DFT results

* tetragonal SiS2 in I-42d, -0.8% biaxial strain in the (110) plane: r2SCAN (remark: without LO-TO splitting) highest optical phonon frequency at Γ 550 cm⁻¹ [lab value: unstrained SiS2 (bulk chain structure of edge-sharing tetrahedra, Ibam): highest zone-centre phonon = 630 cm⁻¹ (Raman)]
* CsVS2 in C2/c, -3% uniaxial strain along [010], other dimensions held: PBEsol (remark: without LO-TO splitting) highest optical phonon frequency at Γ 472 cm⁻¹
* In$_{2}$Al$_{5}$As$_{4}$Sb$_{3}$ in R3m: N12 (remark: without LO-TO splitting) highest optical phonon frequency at Γ 376 cm⁻¹
* RaS$_{2}$ in C2/c, +1.6% biaxial strain in the (001) plane: HSE06 (remark: without LO-TO splitting) highest optical phonon frequency at Γ 491 cm⁻¹
* Cs2YbCl4 in I4/mmm, at 3 GPa: HSE06 (remark: without LO-TO splitting) highest optical phonon frequency at Γ 293 cm⁻¹
* Ga$_{2}$AlN$_{3}$ in I$\bar{4}$m2, at 10 GPa: PBEsol (remark: without LO-TO splitting) highest optical phonon frequency at Γ 774 cm⁻¹
* Mg$_{2}$AgGaTe$_{4}$ in I$\bar{4}$2m, +3% uniaxial strain along [001]: PET-OMAD-S (machine-learned potential) (remark: without LO-TO splitting) highest optical phonon frequency at Γ 259 cm⁻¹
* VAl$_{2}$F$_{4}$ in I4/mmm, on the lattice of VTl2F4: r2SCAN (remark: without LO-TO splitting) highest optical phonon frequency at Γ 758 cm⁻¹
* Sn$_{7}$Sb in I$\bar{4}$2m, on the lattice of Sn7Ge: r2SCAN (remark: without LO-TO splitting) highest optical phonon frequency at Γ 148 cm⁻¹
* Sr$_{2}$LaCu in P4mm: HSE06 (remark: without LO-TO splitting) highest optical phonon frequency at Γ 110 cm⁻¹
* MgAgAs in P4/nmm, on the lattice of MgAgSb: HSE06 (remark: without LO-TO splitting) highest optical phonon frequency at Γ 202 cm⁻¹
* BaPdZnAl in R3m: PBEsol (remark: without LO-TO splitting) highest optical phonon frequency at Γ 286 cm⁻¹
* ordered In$_{2}$STe$_{1.5}$Se$_{0.5}$ in P1, +2% biaxial strain in the (010) plane: HSE06 (remark: without LO-TO splitting) highest optical phonon frequency at Γ 343 cm⁻¹
* Sr$_{2}$Cd$_{3}$O$_{5}$ in Immm, on the lattice of Sr2Zn3O5: PBEsol (remark: without LO-TO splitting) highest optical phonon frequency at Γ 788 cm⁻¹
* Ba$_{2}$Br$_{5}$ in Ibam: PBEsol (remark: without LO-TO splitting) highest optical phonon frequency at Γ 156 cm⁻¹
* K$_{3}$TeO$_{4}$Cl in P$\bar{4}$3m: PBEsol (remark: without LO-TO splitting) highest optical phonon frequency at Γ 760 cm⁻¹
* SrCa$_{2}$LaRh in P4/mmm: PET-OMat-S (machine-learned potential) (remark: without LO-TO splitting) highest optical phonon frequency at Γ 193 cm⁻¹
* ordered Mg$_{0.5}$Cd$_{0.25}$Zn$_{0.25}$Te$_{0.5}$Se$_{0.5}$ in Pmm2: r2SCAN (remark: without LO-TO splitting) highest optical phonon frequency at Γ 274 cm⁻¹
* InGa$_{5}$As$_{6}$ in P31m, +1.5% uniaxial strain along [11-20]: HSE06 (remark: without LO-TO splitting) highest optical phonon frequency at Γ 268 cm⁻¹
* elemental phosphorus (P) in P2/m, +1% uniaxial strain along [010], other dimensions held: r2SCAN+D3(BJ) (remark: without LO-TO splitting) highest optical phonon frequency at Γ 472 cm⁻¹ [lab value: unstrained P (orthorhombic A17 black phosphorus, Cmce): highest zone-centre phonon = 467 cm⁻¹ (Raman)]
* Ag$_{2}$GaBO$_{4}$ in I$\bar{4}$: PBEsol (remark: without LO-TO splitting) highest optical phonon frequency at Γ 856 cm⁻¹
* RbNbSe$_{3}$ in Cmc2$_{1}$: SOGGA11 (remark: doubtful: it relaxed to a cell whose proportions differ from the given one's by over 8%; without LO-TO splitting) highest optical phonon frequency at Γ 320 cm⁻¹
* ordered AuGaS$_{1.5}$Se$_{0.5}$ in C2: GAM (remark: without LO-TO splitting) highest optical phonon frequency at Γ 315 cm⁻¹
* LiAsN$_{2}$ in I$\bar{4}$2d: vdW-DF-cx (remark: without LO-TO splitting) highest optical phonon frequency at Γ 748 cm⁻¹
* AgCu2AsTe4 in I-42m, -1.6% biaxial strain in the (001) plane: PET-OMAD-S (machine-learned potential) (remark: without LO-TO splitting) highest optical phonon frequency at Γ 197 cm⁻¹
* Y$_{2}$Se$_{2}$Te in P$\bar{3}$m1: MACE-MPA-0 (machine-learned potential) (remark: without LO-TO splitting) highest optical phonon frequency at Γ 183 cm⁻¹
* ordered In$_{0.2}$Ga$_{0.4}$Al$_{0.4}$P in I$\bar{4}$m2: r2SCAN (remark: without LO-TO splitting) highest optical phonon frequency at Γ 456 cm⁻¹
* InGa2Al3As6 in P3m1, +1.5% biaxial strain in the (0001) plane: PET-OMAD-S+D3(BJ) (machine-learned potential) (remark: without LO-TO splitting) highest optical phonon frequency at Γ 368 cm⁻¹
* LuScCu$_{2}$O$_{2}$S$_{2}$ in P4mm: PBEsol+U+D3(BJ)-ATM (remark: without LO-TO splitting) highest optical phonon frequency at Γ 590 cm⁻¹
* PdNi4Zn5 in P4/mmm: MACE-MPA-0 (machine-learned potential) (remark: doubtful: it relaxed to a cell whose proportions differ from the given one's by over 8%; without LO-TO splitting) highest optical phonon frequency at Γ 211 cm⁻¹
* Cs$_{4}$BeAs$_{2}$ in R$\bar{3}$m: r2SCAN+D3(BJ)-ATM (remark: without LO-TO splitting) highest optical phonon frequency at Γ 787 cm⁻¹
* HfW$_{4}$VN$_{6}$ in P3m1: PET-OMat-S (machine-learned potential) (remark: not the ground state; without LO-TO splitting) highest optical phonon frequency at Γ 608 cm⁻¹